Calculated properties

* TlBiSeTe (space group R3m), neutral Se vacancy, 28-atom cell, from the pure elements: PET-MAD-S 1.6 (machine-learned potential) formation energy 2.16 eV
* tetragonal Sc3Al2N5(110) (space group I4/mmm), 8.7 Å thick film: GGA-PBEsol average nearest-neighbor distance ⟨d_NN⟩ 2.068 Å, slab thickness between the outermost nuclei 6.584 Å, minimum interatomic distance 1.980 Å
* monoclinic ZrO2 (space group P21/c), (010) surface, 7.8 Å film: HSE06@PBE calculated minimum direct band gap 3.555 eV; vs lab value: bulk ZrO2 (monoclinic, P21/c): smallest direct gap = 5.3 eV (electron energy loss spectroscopy)
* monoclinic Sc5AlN6 (space group P2/m): PET-OMat-S+D3(BJ) (machine-learned potential) ΔE_f -1.96 eV per atom
* cubic WO3 (tungsten(VI) oxide) (space group Im-3), niobium-on-tungsten substitution, site fraction 1/8: GGA-PBE cell parameter a 7.697 Å, average nearest-neighbor distance at the 6-coordinate dopant site 1.967 Å, relative change in volume per atom 1.160 %
* trigonal Cd4Hg2STe5 (space group P3m1), neutral cadmium vacancy (site 4 of 4), relative to the pure elements, supercell of 36 atoms: GGA-PBEsol (remark: doubtful: it includes the strain energy of another functional's geometry) formation energy 2.80 eV
* orthorhombic TaMo2(001) (space group Cmcm), 11.2 Å thick film: WC (remark: doubtful: it includes the strain energy of another functional's geometry) surface energy 3.20 J/m^2
* hexagonal Cr2SbTe (space group P-6m2): PET-OMat-S (machine-learned potential) ΔE_f 0.04 eV per atom
* Mg6SiGe2 (space group Immm), (001) surface, 6.7 Å film: GGA-PBEsol average nearest-neighbor distance ⟨d_NN⟩ 2.721 Å, slab thickness between the outermost nuclei 4.773 Å, minimum interatomic distance 2.691 Å
* tetragonal LaPt2GeSi (space group P4/nmm): MACE-MPA-0 (machine-learned potential) average volume per atom 19.2 Å3/atom
* orthorhombic In4GaAs5 (space group Imm2): MACE-MPA-0+D3(BJ) (machine-learned potential) bulk elastic modulus 59 GPa
* trigonal ZnSiN2 (zinc silicon nitride) (space group P3m1), (11-20) surface plane, 9.2 Å thick film: GGA-PBE surface energy 0.90 J/m^2
* MoSi3C4 (space group P3m1), neutral Si-on-Mo antisite, 32-atom cell, from the pure elements: MACE-MPA-0 (machine-learned potential) formation energy 0.27 eV
* SnSi (space group I-4m2): optB86b-vdW DOS within ~0.4 eV of E_F 0.132 states/eV per atom
* wurtzite GaAs (space group P63mc), (11-20) surface, 6.0 Å film: PBE+D3 ionisation energy 5.30 eV; vs lab value: GaAs (phase not stated): ionisation energy = 5.47 eV (photothreshold)
* monoclinic CrPt3Se8 (space group P2/m): rev-vdW-DF2 ΔE_f -0.38 eV per atom